Calculated properties

| crystal | symmetry | case | method | remark | result | experimental value |
|---|---|---|---|---|---|---|
| HfTiB₄ | No. 191 | +3.6% uniaxial strain along [0001] | WC | without LO-TO splitting | ω_max(Γ) 899 cm⁻¹ | - |
| 4H-ZnS | No. 186 | - | RPBE | - | atomic volume 21.0 Å³/atom | volume 19.81 Å³/atom (4-layer polytype, diffraction) |
| GaAl₂N₂As | No. 4 | - | DFT (PBE) | - | lattice parameter a 5.935 Å; length of lattice vector b 5.531 Å; length of lattice vector c 5.943 Å; density 4.425 g/cm3; average nearest-neighbor distance 2.024 Å; conventional-cell β 119.3 ° | - |
| Fe6GaSn | P-6m2 | spins alternating (0001) planes | DFT (PBEsol) | - | calculated band gap 0.00 eV | - |
| SiTeO4 | Cmmm | - | rSCAN | - | calculated band gap 0.37 eV | - |
| InGaAl₂N₄ | No. 8 | +4.5% uniaxial strain along [001], other dimensions held | DFT (PBE) | - | elastic strain energy 21.45 meV/atom; longitudinal stress in uniaxial tension (+) or compression (−) 12.35 GPa | - |
| Ba₂InSbSe₅ | No. 36 | -3% biaxial strain in the (001) plane | DFT-LDA | - | calculated band gap 0.83 eV | unstrained Ba2InSbSe5 (Cmc21): band gap 1.92 eV (powder) |
| InAlNSb | No. 115 | - | MACE-MPA-0 (machine-learned potential) | - | formation energy from the elements -0.13 eV atom⁻¹ | - |
| Pb₂ZrSnO₆ | No. 160 | - | DFT-LDA | - | lattice parameter a 5.775 Å; length of lattice vector c 14.35 Å; density 8.656 g/cm3; average nearest-neighbor distance 2.104 Å; smallest first-neighbour distance of lead 2.428 Å; distance from Pb to its farthest first-shell neighbor 2.465 Å | - |
| BaSrHf2O6 | Fm-3m | +1.6% biaxial strain in the (110) plane | DFT (PBEsol) | - | calculated min. direct gap 3.396 eV | - |
| YNiAl | No. 189 | - | WC | doubtful: it includes the strain energy of another functional's geometry | formation energy from the elements -0.61 eV atom⁻¹ | - |
| Co₂Ni₂SiGe | No. 6 | - | PET-OMat-S (machine-learned potential) | - | lowest ω_opt(Γ) (< 0 if imaginary) 106.2 cm⁻¹ | - |
| HfNiSi | F-43m | -0.75% biaxial strain in the (001) plane | DFT (PBE) | - | calculated min. direct gap 1.096 eV | - |
| HfZrO₄ | No. 115 | +3.6% uniaxial strain along [001], other dimensions held | DFT (PBEsol) | without LO-TO splitting | ω_max(Γ) 652 cm⁻¹ | - |
| MnFePd₆ | No. 225 | +3% biaxial strain in the (001) plane, other dimensions held | DFT (PBEsol) | doubtful | electron spin polarization in an energy window around E_F -26.26 % | - |
| Cu₂AlGaS₄ | No. 82 | - | vdW-DF-cx | - | calculated min. direct gap 1.229 eV | - |
| Na2SeCl3I3 | R3m | at 2 GPa | rSCAN | - | calculated band gap 0.75 eV | - |
| Ruddlesden-Popper BaLa₂Fe₂O₇ | - | - | PBE+U | - | maximum local spin moment 4.180 μB | - |
| Li₂ZrF₆ | No. 162 | -1% biaxial strain in the (0001) plane | DFT (PBEsol) | doubtful | average electron effective mass 4.41 m0 | - |
| Dion–Jacobson RbLaTa₂O₇ | - | +3% biaxial strain in the (110) plane, other dimensions held | r2SCAN meta-GGA | - | average nearest-neighbor distance 2.131 Å; smallest first-neighbour distance of tantalum 1.795 Å; distance from Ta to its farthest first-shell neighbor 2.013 Å | - |
| Al₂TaNbO₈ | No. 8 | +2% uniaxial strain along [100] | DFT (PBEsol) | - | distance from O to its farthest first-shell neighbor 2.000 Å; mean transverse strain ε_trans -0.633 % | - |
| nisbite (NiSb₂) | - | +1.2% biaxial strain in the (001) plane | DFT (PBE) | doubtful | elastic strain energy 3.155 meV/atom | - |
| L12 TaIr₃ | - | - | DFT-LDA | - | density of electronic states g(E) within roughly 0.2 eV on either side of the Fermi level 0.377 states/eV per atom; Fermi velocity averaged over the Fermi surface 6.007 10⁵ m/s | - |
| galena (PbS) | - | +1.5% uniaxial strain along [110] | DFT (PBE) | - | density 7.288 g/cm3; average nearest-neighbor distance 3.001 Å; smallest first-neighbour distance of lead 3.001 Å; distance from Pb to its farthest first-shell neighbor 3.014 Å; mean transverse strain ε_trans -0.453 % | unstrained PbS (rock salt, Fm-3m): density 7.6 g/cm³ (300 K) |